PET-OMAD-S (machine-learned potential) gives GaSn (space group I-4m2) an average volume per atom of 22.5 Å³ per atom.

DFT-r2SCAN predicts that a (110)-oriented surface of Cu2AgNi (space group #99) (7.6 Å film) has an average nearest-neighbor distance ⟨dNN⟩ of 2.443 Å, a slab thickness between the outermost nuclei of 6.120 Å and a shortest interatomic contact of 2.344 Å.

AM05 gives RuO2 (space group P42/mnm) a N(E) within ~0.4 eV of EF of 0.647 states/eV per atom.

r²SCAN+D3(BJ) predicts that BiSrS2F (space group #129) (remark: doubtful: the k-points may have missed a band edge, or a crossing of bands) has a calculated direct band gap of 1.081 eV. As measured, it has an optical gap of 1.07 eV (at an unstated temperature, by optical absorption, on a powder).

DFT (LDA) gives LaYO3 (space group C2/m) a mean nearest-neighbour (NN) distance of yttrium for a coordination number of 7 of 2.357 Å.

PBE+D3(BJ) gives the P(Se) defect in Ga3InSeS3 (space group #156) (1 in 4) (remark: doubtful: the moment doesn't fit the electron count, so bands are partly filled on this k-mesh) a total spin moment ms of the cell of 0.556 μB and a largest single-site spin moment (m_max) of 0.070 μB.

DFT-r2SCAN gives a (10-10)-oriented surface of AlW2N (space group #194) (7.4 Å film) a N(E) within ~0.2 eV of EF of 0.556 states/eV per atom.

r²SCAN+rVV10 gives a (0001)-oriented surface of Mo2W (space group #164) (8.2 Å film) a N(E) within ~0.2 eV of EF of 0.771 states/eV per atom.

AM05 gives the Sr(K) defect in KRbCl2 (space group #123) (1 in 8) (remark: doubtful: the moment doesn't fit the electron count, so bands are partly filled on this k-mesh) a total spin moment ms of the cell of 0.750 μB and a largest single-site spin moment (m_max) of 0.148 μB.

DFT-PBE gives GeTiO4 (space group #113) an E_f of -2.27 eV per atom.

WC gives a 2D sheet of Sn2Hf2TeS3Se4 (remark: doubtful: the gap is so narrow that the bands may be crossed or inverted) a calculated bandgap of 0.11 eV.

DFT (LDA) gives a slab cut parallel to the (001) plane of Mo (about 8 Å thick) a N(E) within ~0.2 eV of EF of 1.410 states/eV per atom.

rev-vdW-DF2 gives a neutral Ti vacancy in YTiGe (space group P4/nmm) (24-atom cell) a N(E) within ~0.4 eV of EF of 1.180 states/eV per atom.

LAK gives 1T-NiTe2 a N(E) within ~0.4 eV of EF of 0.484 states/eV per atom.

PBE+D3(BJ) gives a (10-10)-oriented surface of ZnMgO2 (space group #166) (4.4 Å film) (remark: doubtful: it includes the strain energy of another functional's geometry) a surface formation energy of 2.17 J m⁻².

optB88-vdW predicts that a 2D sheet of ZrSnO4 has an IP of 8.17 eV.